At the PBE0 level, 3R-gallium selenide shows a theoretical minimum vertical band gap of 2.519 eV. In the lab, GaSe (R3m) shows a band gap of 2.0 eV.
At the HSE06 hybrid DFT level, Mg4ZnSe5 (R3m) shows a theoretical minimum vertical band gap of 2.987 eV.
According to DD-r2SCANH, CaTlSbBr2Cl4 (C2) (under uniaxial strain of +3% in the [001] direction) has a theoretical minimum vertical band gap of 4.964 eV.
According to HSE06 hybrid DFT, BaPb3Se4 (Cmmm) (lattice parameters set to BaPb3S4 values) has a theoretical minimum vertical band gap of 0.996 eV.
According to PBEsol+D3(BJ), Na4H2O2BrCl (Pm) has a theoretical minimum vertical band gap of 3.667 eV.
According to DFT-LDA, LiSc2NbO6 (R3) has a theoretical minimum vertical band gap of 3.831 eV.
At the HSE06 hybrid DFT level, Sr2IrH5 (I4mm) (+3.6% [001] uniaxial strain, lateral dimensions fixed) shows a theoretical minimum vertical band gap of 1.307 eV, an energy relative to the unstrained structure of 5.202 meV per atom and an applied uniaxial stress (σ > 0 for tension) of 3.266 GPa.
At the HSE06 hybrid DFT level, Cs2K2Mg4Bi3Sb (I4mm) shows a theoretical minimum vertical band gap of 1.117 eV.
According to GW (G₀W₀@r2SCAN), RbIn2ClBr2 (I4/mmm) has a theoretical minimum vertical band gap of 3.144 eV.
At the r2SCAN meta-GGA level, wurtzite zinc selenide (+3.6% shear, axes [11-20] and [1-100]) shows a theoretical minimum vertical band gap of 1.831 eV. As measured, unstrained ZnSe (wurtzite, P63mc) has a band gap of 2.8 eV.
According to GGA-PBEsol, zinc telluride (P6422) ((11-20) plane strained biaxially by +1.2%) has a theoretical minimum vertical band gap of 0.457 eV. Experiment gives unstrained ZnTe (zinc blende, F-43m) a band gap of 2.25 eV.
According to r2SCAN meta-GGA, LiVTe2 (P63/mmc) (lattice parameters set to LiNbTe2 values) has a theoretical minimum vertical band gap of 0.407 eV.
At the TPSSh level, MgCdSSe (P3m1) shows a theoretical minimum vertical band gap of 2.233 eV.
According to evGW0@r2SCAN, LaYNb2O8 (I-4) has a theoretical minimum vertical band gap of 6.276 eV.
At the evGW0@PBEsol level, α-gallium oxide (R-3c) shows a theoretical minimum vertical band gap of 5.043 eV. In the lab, it shows a smallest direct gap of 5.3 eV (α (corundum)).
According to rVV10, AuGaTe2 (P1) (remark: doubtful: the gap is so narrow that the bands may be crossed or inverted) has a theoretical minimum vertical band gap of 0.478 eV.
At the HSE06 hybrid DFT level, ZnTiO3 (P-1) (+2% biaxial strain in the (001) plane, other dimensions held) shows a theoretical minimum vertical band gap of 4.991 eV. Measurements on unstrained ZnTiO3 (R-3) find a band gap of 3.06 eV.
At the HSE06 hybrid DFT level, Al2Se2Te (I41md) (under 4 GPa) shows a theoretical minimum vertical band gap of 3.125 eV.
According to HSE06 hybrid DFT, In2Al3As3Bi2 (Imm2) (lattice parameters set to In2Al3As3Sb2 values) has a theoretical minimum vertical band gap of 0.433 eV.
According to GGA-PBEsol, chalcopyrite CuBS2 (under uniaxial strain of -0.5% in the [110] direction) has a theoretical minimum vertical band gap of 1.641 eV. Measurements on unstrained CuBS2 (I-42d) find a band gap of 3.61 eV (powder, UV-Vis diffuse reflectance).
According to TASK, CdAl4P4Te (R3m) (+2% uniaxial strain along [11-20]) has a theoretical minimum vertical band gap of 2.056 eV.
According to DD-r2SCANH, alpha-molybdenum ditelluride (under biaxial strain of -3% in the (0001) plane, other dimensions fixed) has a theoretical minimum vertical band gap of 1.462 eV. In experiments on unstrained MoTe2 (P63/mmc), the smallest direct gap is 1.03 eV (room-temperature photoluminescence).
At the r2SCAN meta-GGA level, InGaS2 (Pmn21) shows a theoretical minimum vertical band gap of 2.230 eV.
At the HSE06 hybrid DFT level, Au2SiSe3 (Cmc21) (remark: doubtful: it relaxed to a cell whose proportions differ from the given one's by over 8%) shows a theoretical minimum vertical band gap of 2.626 eV.